MgIrGa (No. 107)
functional: r²SCAN
density of electronic states at εF: 0.33 per eV per atom

calcium dialuminate (No. 15)
functional: r²SCAN
band-gap shift per unit pressure: 50.6 meV/GPa
calculated change in band gap per unit volumetric strain: -6.23 eV
calculated direct-gap volume deformation potential aV: -6.23 eV
bulk modulus: 123 GPa
lab value: bulk modulus = 123 GPa (single crystal, high-pressure synchrotron single-crystal X-ray diffraction)